DFT results

Q: What does non-SCC DFTB (tight binding) give for alpha-quartz SiO2 (P3121) (+3.6% uniaxial strain along [0001])?
A: The volume per atom is 12.7 Å^3/atom.
As measured, unstrained SiO2 (P3121) has a volume of 12.62 Å³/atom (diffraction).

Task: estimate the mBJ result for Ca2PI (R-3m, No. 166) (-1.6% biaxial strain in the (11-20) plane).
Answer: harmonic average of the effective mass of holes over crystal directions 0.894 mₑ

Task: estimate the WC result for CaMg2Bi2 (P-3m1, No. 164) (at 2 GPa).
Answer: harmonic average of the effective mass of holes over crystal directions 0.119 mₑ
In experiments on CaMg2Bi2 (P-3m1) at ambient pressure, the hole mass is 0.46 m_e (single crystal, density-of-states mass from room-temperature Seebeck and Hall data).

Q: What does DFT-LDA give for fluorite CaF2 (on the lattice of CdF2)?
A: The calculated bandgap energy is 7.58 eV.
Measurements on unstrained CaF2 (Fm-3m) find a band gap of 11.92 eV.